First-principles data

Task: estimate the LDA result for monoclinic Sn2Ge3SSe4 in Cm ((001) in-plane biaxial strain of -0.5%) (remark: doubtful: the gap is so narrow that the bands may be crossed or inverted).
Answer: calculated energy gap 0.07 eV

Task: estimate the GGA-PBEsol result for orthorhombic W3Ta2Ge2Si8 in Fmm2 ((001) in-plane biaxial strain of +3%).
Answer: calculated energy gap 0.00 eV

Q: What does GGA-PBEsol give for Ge3Si3N8 in R3 (-2.4% biaxial strain in the (0001) plane)?
A: The calculated energy gap is 3.15 eV.

Task: estimate the HSE06@PBE result for rhombohedral HfZnP2 in R3m (external pressure of 1 GPa).
Answer: calculated energy gap 1.24 eV

Q: What does GGA-PBE give for cubic ordered ZnTe0.75Se0.25 in Pm-3m?
A: The calculated energy gap is 0.00 eV.

Task: estimate the HSE06@PBE result for Ga5AlAs6 in Cm (+1% biaxial strain in the (001) plane).
Answer: calculated energy gap 1.17 eV

Task: estimate the HSEsol result for CdSnP2 in P-4m2 (at 2 GPa).
Answer: calculated energy gap 0.64 eV
Experimentally, CdSnP2 (I-42d) at ambient pressure has a band gap of 1.17 eV.

Task: estimate the rVV10 result for Zn2Pd3 in Fmmm.
Answer: calculated energy gap 0.00 eV

Task: estimate the LDA result for cubic WCl6 in Im-3m.
Answer: calculated energy gap 1.70 eV

Q: What does RPBE give for orthorhombic ordered Hf0.5Ti0.5O2 in Pnc2 ((001) in-plane biaxial strain of +2.4%)?
A: The calculated energy gap is 2.85 eV.
Experimentally, Hf0.5Ti0.5O2 (orthorhombic, Pbcn) has an optical gap of 3.42 eV (film, annealed, indirect allowed transition, XPS Hf:Ti 0.38:0.62, optical absorption).

Task: estimate the LDA result for Pt3PdGeSi3 in Pm.
Answer: calculated energy gap 0.00 eV

Task: estimate the GGA-PBE result for InAlSb2 in P3m1 (remark: doubtful: the gap is so narrow that the bands may be crossed or inverted).
Answer: calculated energy gap 0.04 eV

Q: What does GGA-PBE give for cubic ZnCuH3 in Pm-3m (external pressure of 6 GPa)?
A: The calculated energy gap is 0.00 eV.

Task: estimate the GGA-PBEsol result for orthorhombic MgLiN in Pnma.
Answer: calculated energy gap 2.29 eV
Measurements on MgLiN (alloy, Fm-3m) find a band gap of 3.2 eV (photoacoustic spectroscopy).

Task: estimate the HSE06 result for cubic TiZrMgBaO6 in F-43m.
Answer: calculated energy gap 2.84 eV

Q: What does HSE06+D3(BJ)-ATM give for In2O3 in Pbcn?
A: The calculated energy gap is 2.48 eV.
Experiment gives In2O3 (bixbyite, Ia-3) a band gap of 2.93 eV.